{"formula": "Ta-Ti-V-Co compound Ta6TiVCo4", "sg": "Amm2, No. 38", "xc": "DFT-HSE06", "calculated electronic band gap [eV]": 0.00}
{"formula": "CdHgZn2Te4 (cadmium mercury zinc telluride)", "sg": "P3m1, No. 156", "xc": "DFT-r2SCAN", "volume per atom [A^3/atom]": 31.9}
{"formula": "Gd3YO (gadolinium yttrium oxide)", "sg": "Pm-3m, No. 221", "case": "external pressure of 0.5 GPa", "xc": "DFT-PBEsol", "remark": "without LO-TO splitting", "highest Γ-point phonon frequency [cm^-1]": 281}
{"formula": "K2AuBr2Cl2", "sg": "Cmmm, No. 65", "xc": "HISS+SOC", "mean density of states in a window of roughly ±0.2 eV centred on E_F [states/eV per atom]": 0.439}
{"formula": "3R-WSe2", "case": "under biaxial strain of +0.5% in the (0001) plane", "experimental value": "unstrained WSe2 (P63/mmc): volume 20.26 Å³/atom (diffraction)", "xc": "r2SCAN+D3(BJ)", "volume per atom [A^3/atom]": 20.7}
{"formula": "LaGaIn2O6 (lanthanum gallium indium oxide)", "sg": "R-3, No. 148", "xc": "optPBE-vdW", "lowest optical phonon frequency at Γ (imaginary shown as negative) [cm^-1]": 101.1}
{"formula": "half-Heusler HfPtPb", "xc": "PET-OMat-S (machine-learned potential)", "volume per atom [A^3/atom]": 22.6}
{"formula": "KVOBr3Cl", "sg": "P1, No. 1", "case": "under biaxial strain of -0.75% in the (001) plane", "xc": "DFT (LDA)", "calculated direct band gap [eV]": 0.773}
{"formula": "Cu-Ga-Sn compound Cu2Ga2Sn", "sg": "P-3m1, No. 164", "xc": "DFT (LDA)", "calculated electronic band gap [eV]": 0.00}
{"formula": "Co-Ga compound Co5Ga", "sg": "Cmmm, No. 65", "xc": "MACE-MPA-0 (machine-learned potential)", "lowest optical phonon frequency at Γ (imaginary shown as negative) [cm^-1]": 125.4}
{"formula": "Ag2CdSiSe3Te", "sg": "Cm", "case": "+3% biaxial strain in the (100) plane, other dimensions held", "xc": "DFT-HSE06", "calculated electronic band gap [eV]": 1.06}
{"formula": "1T-CrTe2", "sg": "P-3m1, No. 164", "experimental value": "saturation moment per atom 0.7 μB (magnetisation)", "xc": "rVV10+SOC", "net spin moment [μB/atom]": 0.82}
{"formula": "half-Heusler TiPtGe", "sg": "F-43m, No. 216", "case": "external pressure of 12 GPa", "xc": "ωB97X", "calculated direct band gap [eV]": 7.016}
{"formula": "β-HfMo2O8", "sg": "C2/c", "case": "-1% biaxial strain in the (001) plane", "xc": "DFT-r2SCAN", "remark": "without LO-TO splitting", "highest Γ-point phonon frequency [cm^-1]": 1026}
{"formula": "Ta-Os-Fe-Zn compound TaOsFeZn", "sg": "Imm2, No. 44", "xc": "DFT-HSE06", "calculated electronic band gap [eV]": 0.00}
{"formula": "Hf2CN4", "sg": "P-3m1, No. 164", "xc": "PET-OMAD-S (machine-learned potential)", "c44 [GPa]": 9.43, "Poisson's ratio ν_H in the Hill approximation": 0.421, "speed of sound (longitudinal, polycrystalline) [km s⁻¹]": 5.037, "v_t (polycrystal) [km s⁻¹]": 1.863, "Debye temperature Θ_D from the average sound velocity [K]": 274.4}
{"formula": "W2Zr2S7Se", "sg": "P3m1, No. 156", "xc": "GFN1-xTB (tight binding)", "remark": "doubtful: it relaxed to a cell whose proportions differ from the given one's by over 8%", "shear modulus (VRH average) [GPa]": 23.66, "isotropic Young's modulus in the Voigt–Reuss–Hill (VRH) scheme [GPa]": 62.30, "c11 [GPa]": 143.8, "c12 [GPa]": 55.38, "c13 [GPa]": 18.10}
{"formula": "In2AlP2As", "sg": "P3m1, No. 156", "case": "under biaxial strain of -3% in the (0001) plane", "xc": "DFT-r2SCAN", "remark": "without LO-TO splitting", "highest Γ-point phonon frequency [cm^-1]": 438}
{"formula": "MgPb3Sn2Te6 (magnesium lead tin telluride)", "sg": "C2/m, No. 12", "case": "external pressure of 8 GPa", "xc": "DFT-HSE06", "lattice parameter a [Å]": 18.81, "length of lattice vector b [Å]": 4.301, "lattice parameter c [Å]": 8.637, "volumetric mass density [g/cm³]": 8.076, "mean distance to the closest neighbouring atom [Å]": 2.983, "shortest Mg nearest-neighbour distance [Å]": 2.877}
{"formula": "CaMgGe (calcium magnesium germanide)", "sg": "P63/mmc, No. 194", "xc": "DFT-PBEsol", "lowest optical phonon frequency at Γ (imaginary shown as negative) [cm^-1]": -81.73}
{"formula": "Ta6C5 (tantalum carbide)", "sg": "C2/m, No. 12", "xc": "DFT-PBEsol", "mean density of states in a window of roughly ±0.4 eV centred on E_F [states/eV per atom]": 0.315}
{"formula": "Sr-Y-Al compound SrYAl2", "sg": "Amm2, No. 38", "xc": "DFT-HSE06", "remark": "doubtful: it relaxed to a cell whose proportions differ from the given one's by over 8%", "volume per atom [A^3/atom]": 29.3}
{"formula": "TiNb5Al2C4", "sg": "P3m1", "xc": "DFT-r2SCAN", "mean density of states in a window of roughly ±0.4 eV centred on E_F [states/eV per atom]": 0.304}
{"formula": "MgAs2 (magnesium arsenide)", "sg": "I4122, No. 98", "xc": "DFT-PBEsol", "c33 [GPa]": 85.31, "c44 [GPa]": 22.47, "Poisson's ratio ν_H in the Hill approximation": 0.324}